Computed values

Q: What does MACE-MPA-0 (machine-learned potential) give for NiPt7Sn [Imm2] (remark: without LO-TO splitting)?
A: The top optical phonon is 170 cm⁻¹.

Q: What does GW (G₀W₀@r2SCAN) give for Cs2H2Te [C2/c]?
A: The calculated smallest direct gap is 4.529 eV.

Task: estimate the MACE-MPA-0 (machine-learned potential) result for Mn2Co3GaS8 [R-3m] (remark: not the ground state).
Answer: energy of formation -0.5 eV per atom

Task: estimate the HSEsol+SOC result for WIr2Co [Ama2].
Answer: volume 13 Å³ per atom

Q: What does r²SCAN give for Sn2TiO4 [P4_2/mbc] (+4.5% biaxial strain parallel to (001), zero out-of-plane strain)?
A: The hole mass (harmonic mean over directions) is 1.003 m_e, the energy relative to the unstrained cell is 26.97 meV/atom and the mean in-plane stress, positive in tension is 5.829 GPa.

Q: What does PBEsol give for FeCo10Ni [Pmm2] (at 5 GPa)?
A: The density of states within about 0.4 eV of the Fermi level is 1.056 states/eV per atom, the spin polarisation near the Fermi level is -36.81 % and the largest spin moment on one atom is 2.363 μB.

Task: estimate the PBEsol result for Gd3AlO [P-4m2] (pressure: 6 GPa).
Answer: net moment 0.0 μB per atom

Q: What does SG4 give for TaVNi12Ga2 [I4/mmm] (remark: doubtful: the average over energy may be far from the value at the Fermi level itself, and can even change the other way)?
A: The density of states within about 0.4 eV of the Fermi level is 0.590 states/eV per atom.

Task: estimate the PBEsol result for WCo4Al3 [I4/mmm].
Answer: net moment 0.4 μB per atom

Task: estimate the rVV10 result for C7H8N4S [P2_1] (biaxially strained by -1% in the (001) plane).
Answer: volume 10 Å³ per atom
In experiments on unstrained C7H8N4S (P21), the volume is 10.49 Å³/atom (296 K, diffraction).

Task: estimate the PBEsol result for HfZrMo4O16 [C2].
Answer: calculated band gap 2.9 eV

Q: What does PET-OMAD-S (machine-learned potential) give for Sr2GePtO6 [Fm-3m]?
A: The longitudinal speed of sound in a polycrystal is 6.106 km/s, the transverse speed of sound in a polycrystal is 3.475 km/s and the elastic Debye temperature is 506.1 K.

Q: What does PET-OMAD-S (machine-learned potential) give for ZnPbSSe [R3m]?
A: The energy of formation is -0.5 eV per atom.

Q: What does r²SCAN give for Fe2Co3Pd2 [C2/m]?
A: The density of states within about 0.2 eV of the Fermi level is 0.815 states/eV per atom, the spin polarisation near the Fermi level is -70.23 % and the largest spin moment on one atom is 2.948 μB.

Task: estimate the SOGGA result for Zr4N3O [Cmmm].
Answer: density of states within about 0.2 eV of the Fermi level 0.357 states/eV per atom

Q: What does r²SCAN give for MgScAlTe4 [I-4]?
A: The energy of formation is -0.9 eV per atom.

Task: estimate the HSE06 result for Al3NiRh [P3m1].
Answer: calculated band gap 0.0 eV

Q: What does r²SCAN give for SrEu4Mg [P4/mmm]?
A: The lowest optical phonon at the zone centre (negative if imaginary) is 33.40 cm⁻¹.

Task: estimate the LDA result for KPbBr3 [R-3c] (remark: doubtful: it includes the strain energy of another functional's geometry).
Answer: energy of formation -1.4 eV per atom

Task: estimate the BEEF-vdW result for MnFe2Si3 [Cmmm] (with the lattice vectors of MnFe2Ge3).
Answer: net moment 0.8 μB per atom

Q: What does r²SCAN give for Nb2Os3Sn2 [R3m] (uniaxial [0001] strain of -3%)?
A: The onset of strong absorption (10 per μm) is 1.363 eV, the reflectance at 589 nm is 55.13 %, the refractive index at 589 nm is 5.735, the extinction coefficient at 589 nm is 2.401, the refractive index at 193 nm is 1.567 and the extinction coefficient at 193 nm is 2.591.

Task: estimate the LDA result for wurtzite GaAs (biaxially strained by -3% in the (11-20) plane).
Answer: hole mass (harmonic mean over directions) 0.119 m_e, energy relative to the unstrained cell 20.16 meV/atom and mean in-plane stress, positive in tension -4.836 GPa
In the lab, unstrained GaAs (zincblende, F-43m) shows a hole mass of 0.45 m_e.

Task: estimate the rVV10 result for CrTeBr [R3m].
Answer: calculated band gap 0.7 eV

Task: estimate the PBEsol+SOC result for KNaPuCl6 [Cm].
Answer: largest spin moment on one atom 3.837 μB and largest orbital moment on one atom, in size 2.924 μB

Task: estimate the HSE06 result for TiNb15 [Pm-3m] (+2.4% biaxial strain in the (110) plane).
Answer: density of states within about 0.4 eV of the Fermi level 1.138 states/eV per atom, energy relative to the unstrained cell 2.743 meV/atom and mean in-plane stress, positive in tension 0.919 GPa

Task: estimate the vdW-DF3-opt2 result for BaNiSn2 [Cmcm].
Answer: density of states within about 0.2 eV of the Fermi level 0.602 states/eV per atom

Task: estimate the LDA result for BaCrO4 [I4_1/a].
Answer: hole mass (harmonic mean over directions) 2.491 m_e

Q: What does EAM (force field) give for Ta7Fe [Im-3m]?
A: The lowest optical phonon at the zone centre (negative if imaginary) is 38.18 cm⁻¹.

Task: estimate the r²SCAN result for MnRu3Co [I4mm] (with the lattice vectors of MnFe3Co).
Answer: calculated band gap 0.0 eV

Task: estimate the HSE06 result for CaZnO2 [Pmmn].
Answer: calculated smallest direct gap 4.556 eV and hole mass (harmonic mean over directions) 0.853 m_e

Task: estimate the MS-PBEl result for HfZrTi2V2Ru2 [P-4m2].
Answer: net moment 0.0 μB per atom

Task: estimate the SevenNet-0 (machine-learned potential) result for InSb [Pmna].
Answer: volume 29 Å³ per atom
When InSb (F-43m) is measured, the volume is 33.98 Å³/atom (diffraction).